DFT results

DFT-r2SCAN gives marcasite FeS2 (Pnnm) a volume of 13.5 Å^3/atom. In experiments on FeS2 (Pnnm), the volume is 13.61 Å³/atom (diffraction).
DFT-PBE gives CaZn<sub>2</sub>CdO<sub>4</sub> (calcium zinc cadmium oxide) (Pm, No. 6) a volume of 14.3 Å^3/atom.
PBE+D3(BJ) gives CdI2-type SnSe<sub>2</sub> (-2.25% uniaxial strain parallel to [0001]) a volume of 25.2 Å^3/atom. Experimentally, unstrained SnSe2 (P-3m1) has a volume of 25.64 Å³/atom (diffraction).
DFT-PBEsol predicts that ordered Zn<sub>0.5</sub>Hg<sub>0.5</sub>Te (P-4m2, No. 115) (+0.5% isotropic strain within the (001) plane) has a volume of 31.3 Å^3/atom.
LAK gives alpha-AgGaO<sub>2</sub> (R-3m, No. 166) a volume of 12.6 Å^3/atom. In experiments on AgGaO2 (Pna21), the volume is 13.59 Å³/atom (293 K, diffraction).
DFT-PBE gives Te (C2/m, No. 12) (remark: doubtful: it relaxed to a cell whose proportions differ from the given one's by over 8%) a volume of 32.6 Å^3/atom. Experimentally, Te (P3121) has a volume of 33.94 Å³/atom (diffraction).
DFT-PBEsol predicts that Ba<sub>3</sub>ZrTi<sub>2</sub>O<sub>9</sub> (barium zirconium titanium oxide) (Cmm2, No. 35) (+1.6% isotropic strain within the (100) plane) has a volume of 13.7 Å^3/atom.
DFT-PBEsol predicts that CdHgSSe (R3m, No. 160) (+2.4% uniaxial strain parallel to [0001]) has a volume of 27.1 Å^3/atom.
SevenNet-0 (machine-learned potential) predicts that Ni3ZnN (Pm-3m) has a volume of 10.5 Å^3/atom.
MACE-MPA-0 (machine-learned potential) gives Ge3Si3N8 (Pm) (+1% uniaxial strain along [001]) a volume of 11.6 Å^3/atom.
DFT-PBE predicts that YGaAl<sub>6</sub>O<sub>12</sub> (yttrium gallium aluminum oxide) (P1, No. 1) has a volume of 10.7 Å^3/atom.
PET-OMat-S (machine-learned potential) predicts that In (P63/mmc) has a volume of 27.6 Å^3/atom. In the lab, In (I4/mmm) shows a volume of 26.14 Å³/atom (diffraction).
PBE+D3(BJ) gives TaMo<sub>3</sub>S<sub>8</sub> (tantalum molybdenum sulfide) (Imm2, No. 44) (-0.5% uniaxial strain parallel to [010]) a volume of 17.5 Å^3/atom.
DFT-PBEsol gives WMo2N3 (P-3m1) (-2% uniaxial strain along [1-100]) a volume of 9.8 Å^3/atom.
MACE-MPA-0 (machine-learned potential) gives Hf<sub>2</sub>Ta<sub>3</sub>O<sub>10</sub> (hafnium tantalum oxide) (C2/m, No. 12) a volume of 10.6 Å^3/atom.
DFT-PBE gives Rh (Fm-3m, No. 225) a volume of 14.0 Å^3/atom. In experiments on it, the volume is 13.75 Å³/atom (diffraction).
DFT-PBE gives Ge<sub>5</sub>C<sub>7</sub> (P3m1, No. 156) a volume of 11.8 Å^3/atom.
DFT-PBEsol gives D023 HfAl<sub>3</sub> a volume of 16.8 Å^3/atom.
DFT-PBEsol gives ZrTi<sub>2</sub>Nb<sub>2</sub>N<sub>5</sub> (zirconium titanium niobium nitride) (R3m, No. 160) a volume of 10.3 Å^3/atom.
r²SCAN+D3(BJ) predicts that 8H-SiC (-1.5% uniaxial strain parallel to [0001]) has a volume of 10.1 Å^3/atom. Experiment gives unstrained SiC (8-layer polytype, P63mc) a volume of 10.34 Å³/atom (diffraction).
DFT-PBE gives Si<sub>3</sub>NbC<sub>4</sub> (Cmmm, No. 65) a volume of 9.3 Å^3/atom.
DFT-PBEsol predicts that ordered Cu<sub>3</sub>Sn<sub>0.5</sub>Ge<sub>0.5</sub> (Pmm2, No. 25) has a volume of 13.1 Å^3/atom.
rigid-ion Morse (force field) predicts that ZrO<sub>2</sub> (zirconium oxide) (P4<sub>2</sub>/nmc, No. 137) (remark: doubtful) has a volume of 11.0 Å^3/atom. As measured, ZrO2 (P42/nmc) has a volume of 11.16 Å³/atom (diffraction).
PBE+U predicts that Li<sub>5</sub>VNi<sub>4</sub>O<sub>10</sub> (lithium vanadium nickel oxide) (R-3m, No. 166) has a volume of 8.9 Å^3/atom.
PBE+U predicts that KV4Mn3O12 (P1) has a volume of 10.7 Å^3/atom.
MACE-MPA-0 (machine-learned potential) gives ZnSiO3 (Imm2) (started as Cm) a volume of 9.2 Å^3/atom. Experimentally, ZnSiO3 (C2/c) has a volume of 11.05 Å³/atom (diffraction).
SevenNet-l3i5+D3(BJ) (machine-learned potential) gives ordered In<sub>0.25</sub>Ga<sub>0.75</sub>Te (P3m1, No. 156) (+1.5% uniaxial strain parallel to [1-100]) a volume of 31.1 Å^3/atom.
MACE-MPA-0+D3(BJ) (machine-learned potential) gives SnZrSi<sub>2</sub>O<sub>8</sub> (P3m1, No. 156) a volume of 22.5 Å^3/atom.
DFT-PBEsol predicts that ordered Hf<sub>0.5</sub>Zr<sub>0.5</sub>N (P-6m2, No. 187) (-1.6% uniaxial strain parallel to [1-100]) has a volume of 11.5 Å^3/atom.
DFT-r2SCAN gives CuAu-ordered Ga<sub>0.5</sub>Al<sub>0.5</sub>N (P-4m2, No. 115) a volume of 10.9 Å^3/atom.
DFT-r2SCAN gives Ba<sub>2</sub>SnTiO<sub>6</sub> (barium tin titanium oxide) (P4mm, No. 99) (Pm before optimization) a volume of 13.6 Å^3/atom.
GFN1-xTB (tight binding) gives SnSi<sub>4</sub>C<sub>2</sub>Ge<sub>3</sub> (Cm, No. 8) (+2% uniaxial strain parallel to [001]) a volume of 18.3 Å^3/atom.